Simulation summary

1. LiRh2Ge (Immm): TM atomic volume 13 Å³ per atom
2. NaGeP (P3m1, no. 156): LDA (VWN) calculated bandgap energy 0.4 eV
3. TaTi3Ge2 (I4mm, no. 107): DFT-PBEsol E_form -0.6 eV/atom
4. C2S (Ca2SiO4) (Fddd, no. 70): MACE-MPA-0 (machine-learned potential) lowest optical-branch frequency at the BZ center (negative for an imaginary mode) 114.3 cm⁻¹
5. Zn4STe3 (Pmm2, no. 25): PET-MAD-S 1.6 (machine-learned potential) atomic volume 26 Å³ per atom
6. BaSrTlTaO6 (F-43m, no. 216): BEEF-vdW (remark: doubtful: the cell and its end members may not have kept one structure) mixing energy relative to Sr2TlTaO6 and Ba2TlTaO6 in the Fm-3m structure 2.534 meV atom⁻¹
7. ScPd2Ag (P4/mmm, no. 123): DFT-PBEsol Debye temperature (elastic) 335.9 K
8. L10 MnPd (P4/mmm): TM atomic volume 14 Å³ per atom; vs measured: volume = 14.84 Å³/atom (diffraction)
9. Ca2MgIn3Zn4 (C222, no. 21): DFT (LDA) atomic volume 21 Å³ per atom
10. Ga2S2Se (Cc, no. 9), -3% biaxial strain in the (001) plane, other dimensions held: Hartree-Fock energy difference ΔE with respect to the unstrained lattice 11.08 meV atom⁻¹, average in-plane stress (tensile positive) -2.493 GPa
11. Sn2CdS2Se (P3m1, no. 156): DFT-r2SCAN (remark: doubtful: the gap is so narrow that the bands may be inverted) electron effective mass 0.24 m_0
12. Cu3Au-type Pt3Cd: DFT-r2SCAN lowest optical-branch frequency at the BZ center (negative for an imaginary mode) 111.1 cm⁻¹
13. Ga2NSb (Pmc2_1, no. 26), +2.4% uniaxial strain along [100], other dimensions held: PET-OMat-S (machine-learned potential) energy difference ΔE with respect to the unstrained lattice 3.102 meV atom⁻¹, uniaxial tensile stress (negative in compression) 2.052 GPa
14. KBa2BiO (P4/mmm, no. 123): mBJ electron effective mass 0.22 m_0
15. MgMn2O8 (P-3m1, no. 164): optB86b-vdW+U (remark: doubtful) directional harmonic mean hole mass ⟨1/mh*⟩⁻¹ 2.523 m_0
16. V5Ga (Cmmm, no. 65): DFT-PBEsol lowest optical-branch frequency at the BZ center (negative for an imaginary mode) 132.6 cm⁻¹
17. SrAg2S2 (I4/mmm, no. 139), on the lattice of BaAg2S2: PBE0 calculated direct band gap 1.995 eV
18. Cu2Al2STe3 (C2, no. 5): r2SCAN+D3(BJ)-ATM (remark: doubtful: it includes the strain energy of another functional's geometry) E_form -0.5 eV/atom
19. barium yttrium oxide (BaY2O4) (Fd-3m, no. 227): DFT-HSE06 lowest optical-branch frequency at the BZ center (negative for an imaginary mode) 112.0 cm⁻¹
20. Al2AsSb (Pmn2_1, no. 31), at 6 GPa: DFT-r2SCAN atomic volume 24 Å³ per atom
21. LiZrRuBi (F-43m, no. 216): SCAN+rVV10 directional harmonic mean hole mass ⟨1/mh*⟩⁻¹ 0.606 m_0
22. AuAlSnS4 (I-4, no. 82): DFT-PBEsol (remark: without LO-TO splitting) top zone-centre optical mode 435 cm⁻¹
23. Ga5PAs3Sb (Imm2): optPBE-vdW E_form -0.3 eV/atom
24. In4AlN5 (Imm2, no. 44), +1.2% uniaxial strain along [010]: DFT-r2SCAN (remark: without LO-TO splitting) top zone-centre optical mode 674 cm⁻¹
25. RbMgBi (P4/nmm): DFT (LDA) calculated bandgap energy 0.4 eV
26. β-beryllia, at 2.5 GPa: DFT-r2SCAN lowest optical-branch frequency at the BZ center (negative for an imaginary mode) 183.5 cm⁻¹, average lattice thermal conductivity at room temperature 207.8 W m-1 K-1, lattice thermal conductivity κ⊥ (normal to c) at room temperature 162.5 W m-1 K-1, κph ∥ c at room temperature 298.4 W m-1 K-1, orientation-averaged phonon thermal conductivity at room temperature for isotopically pure material 209.8 W m-1 K-1; vs measured: BeO (P63mc) at ambient pressure: thermal conductivity = 220 W/(m K), thermal conductivity = 240 W/(m K) (298 K); BeO (bromellite, P63mc) at ambient pressure: thermal conductivity = 370 W/(m K) (in the basal plane)
27. Cd2Hg2SeS3 (C2, no. 5): DFT-PBEsol bulk modulus 58 GPa
28. TiAgAl5 (P4/mmm, no. 123): DFT-PBEsol elastic constant C33 116.2 GPa, elastic constant C44 63.79 GPa, ν_VRH 0.281, isotropic aggregate VP 6.347 km s⁻¹, vt (polycrystal) 3.503 km s⁻¹, Debye temperature (elastic) 453.7 K
29. MgPb3SnS5 (R3m), -2.4% uniaxial strain along [0001]: DFT-r2SCAN calculated direct band gap 0.517 eV
30. HfTiZnCu (P4mm, no. 99): optB88-vdW density of states within about 0.2 eV of the Fermi energy 0.434 states/eV per atom, Fermi-surface average of vF 4.252 10⁵ m/s
31. Cs2MoOBr5 (I4mm, no. 107): PBEsol+U largest atomic spin magnetic moment 0.965 μB
32. ScZrPd6 (P4/mmm, no. 123): optB88-vdW (remark: doubtful: it includes the strain energy of another functional's geometry) E_form -0.9 eV/atom